formula, symmetry, case, theory, result, experiment
BiSbSe3, Cc, -2% biaxial strain in the (100) plane, GGA-PBE, length of lattice vector a 11.08 Å; b 7.804 Å; c-axis lattice parameter 7.167 Å; density ρ 6.299 g/cc; average nearest-neighbor distance 2.725 Å; minimum first-shell distance around Sb 2.683 Å, -
intermetallic MnRu2Al, I4/mmm, -, GGA-PBEsol, length of lattice vector a 4.175 Å; c-axis lattice parameter 5.894 Å; density ρ 9.181 g/cc; average nearest-neighbor distance 2.555 Å; minimum first-shell distance around Al 2.555 Å; longest Al–X distance (X = first-shell neighbor) 2.555 Å, -
InTaO4 (indium tantalum oxide), Cmmm, +2% (100) biaxial strain, GGA-PBE, length of lattice vector a 6.782 Å; b 7.239 Å; c-axis lattice parameter 3.229 Å; density ρ 7.537 g/cc; average nearest-neighbor distance 2.032 Å; minimum first-shell distance around In 2.146 Å, -
BaPbZr2O6, Cm, -2.25% biaxial strain in the (100) plane, GGA-PBEsol, length of lattice vector a 6.064 Å; b 5.749 Å; c-axis lattice parameter 8.141 Å; density ρ 7.290 g/cc; average nearest-neighbor distance 2.142 Å; minimum first-shell distance around Zr 2.026 Å, -
Au2P3, C2/m, -, r²SCAN, "length of lattice vector a 5.887 Å; b 14.44 Å; c-axis lattice parameter 4.730 Å; density ρ 8.440 g/cc; average nearest-neighbor distance 2.262 Å; ∠(a, c) of the conventional cell 107.6 degrees", "a = 5.863, b = 14.439, c = 4.674 Å (X-ray diffraction, on the paper's own axes)"
Co5Ge2Si3, C2/m, -, GGA-PBEsol, "length of lattice vector a 12.74 Å; b 3.858 Å; c-axis lattice parameter 4.804 Å; density ρ 7.857 g/cc; average nearest-neighbor distance 2.347 Å; ∠(a, c) of the conventional cell 110.2 degrees", -
Co7Ta6 μ phase, -, -, GGA-PBEsol, length of lattice vector a 4.800 Å; c-axis lattice parameter 25.83 Å; density ρ 14.48 g/cc; average nearest-neighbor distance 2.496 Å; minimum first-shell distance around Ta 2.608 Å; longest Ta–X distance (X = first-shell neighbor) 3.097 Å, -
Ru2CoNiSi8 (ruthenium cobalt nickel silicide), P4mm, under 3 GPa, GGA-PBE, length of lattice vector a 3.766 Å; c-axis lattice parameter 11.71 Å; density ρ 5.445 g/cc; average nearest-neighbor distance 2.357 Å; minimum first-shell distance around Si 2.290 Å; longest Si–X distance (X = first-shell neighbor) 2.745 Å, -
Hf2Si3C5, R3m, -, GGA-PBE, length of lattice vector a 3.279 Å; c-axis lattice parameter 40.93 Å; density ρ 6.551 g/cc; average nearest-neighbor distance 1.950 Å; minimum first-shell distance around C 1.860 Å; longest C–X distance (X = first-shell neighbor) 2.097 Å, -
Cs4ClBr3, Cmmm, -1.5% (001) biaxial strain, GGA-PBE, length of lattice vector a 8.557 Å; b 17.11 Å; c-axis lattice parameter 4.367 Å; density ρ 4.192 g/cc; average nearest-neighbor distance 3.703 Å; minimum first-shell distance around Cl 3.684 Å, -
YScAl2O6 (yttrium scandium aluminum oxide), I-42m, -, GGA-PBEsol, length of lattice vector a 5.142 Å; c-axis lattice parameter 7.297 Å; density ρ 4.885 g/cc; average nearest-neighbor distance 1.935 Å, -
TmCrO3, Pnma, -, PBE+U, length of lattice vector a 5.571 Å; b 7.597 Å; c-axis lattice parameter 5.244 Å, "a = 5.506, b = 7.507, c = 5.214 Å (powder XRD, on the paper's own axes)"
BaZrFe4P4, C2/m, -, GGA-PBE, "length of lattice vector a 10.66 Å; b 3.847 Å; c-axis lattice parameter 7.785 Å; density ρ 6.411 g/cc; average nearest-neighbor distance 2.348 Å; ∠(a, c) of the conventional cell 110.9 degrees", -
ZrGe2SiO8, Cmmm, -1.6% biaxial strain in the (001) plane, GGA-PBEsol, length of lattice vector a 6.118 Å; b 6.319 Å; c-axis lattice parameter 5.975 Å; density ρ 5.644 g/cc; average nearest-neighbor distance 1.852 Å; minimum first-shell distance around Ge 1.868 Å, -
HfGe2Si3N8, Pm, -0.8% (100) biaxial strain, GGA-PBEsol, length of lattice vector a 7.840 Å; b 3.021 Å; c-axis lattice parameter 7.772 Å; density ρ 5.207 g/cc; average nearest-neighbor distance 1.775 Å; minimum first-shell distance around Hf 1.951 Å, -
TiSn2Se6 (titanium tin selenide), R-3, -0.5% (0001) biaxial strain, PBE+D3(BJ), length of lattice vector a 6.543 Å; c-axis lattice parameter 17.34 Å; density ρ 5.881 g/cc; average nearest-neighbor distance 2.614 Å; minimum first-shell distance around Sn 2.722 Å; longest Sn–X distance (X = first-shell neighbor) 2.723 Å, -
CaAgGe (calcium silver germanide), P-62m, +0.5% (0001) biaxial strain, r²SCAN, length of lattice vector a 7.114 Å; c-axis lattice parameter 4.428 Å; density ρ 5.661 g/cc; average nearest-neighbor distance 2.861 Å; minimum first-shell distance around Ag 2.763 Å; longest Ag–X distance (X = first-shell neighbor) 3.449 Å, -
intermetallic FeGaSn, Cmce, -, GGA-PBE, length of lattice vector a 10.85 Å; b 6.344 Å; c-axis lattice parameter 6.361 Å, -
Cd3ZnS4 (cadmium zinc sulfide), P3m1, -2.4% (0001) biaxial strain, LDA, length of lattice vector a 3.874 Å; c-axis lattice parameter 13.39 Å; density ρ 5.065 g/cc; average nearest-neighbor distance 2.396 Å; minimum first-shell distance around S 2.279 Å; longest S–X distance (X = first-shell neighbor) 2.471 Å, -
AlGaNP, R3m, -, r²SCAN, length of lattice vector a 3.467 Å; c-axis lattice parameter 17.45 Å; density ρ 3.886 g/cc; average nearest-neighbor distance 2.063 Å; minimum first-shell distance around N 1.980 Å; longest N–X distance (X = first-shell neighbor) 2.059 Å, -
ZrTa3Si4 (zirconium tantalum silicide), Pmm2, -, GGA-PBEsol, length of lattice vector a 3.379 Å; b 7.913 Å; c-axis lattice parameter 4.831 Å; density ρ 9.596 g/cc; average nearest-neighbor distance 2.645 Å; minimum first-shell distance around Ta 2.625 Å, -
CaSc2ZrO6 (calcium scandium zirconium oxide), I-42m, under 5 GPa, GGA-PBEsol, length of lattice vector a 5.400 Å; c-axis lattice parameter 8.008 Å; density ρ 4.512 g/cc; average nearest-neighbor distance 2.093 Å; average of the 6 shortest interatomic distances from the Sc site 2.032 Å, -
GaInPSb, Pmm2, -2.4% (100) biaxial strain, GGA-PBEsol, length of lattice vector a 4.262 Å; b 4.151 Å; c-axis lattice parameter 5.886 Å; density ρ 5.378 g/cc; average nearest-neighbor distance 2.497 Å; minimum first-shell distance around Sb 2.579 Å, -
Sr3Ti2SnO9 (strontium titanium tin oxide), P4/mmm, -, GGA-PBEsol, length of lattice vector a 3.959 Å; c-axis lattice parameter 11.84 Å; density ρ 5.560 g/cc; average nearest-neighbor distance 2.116 Å, -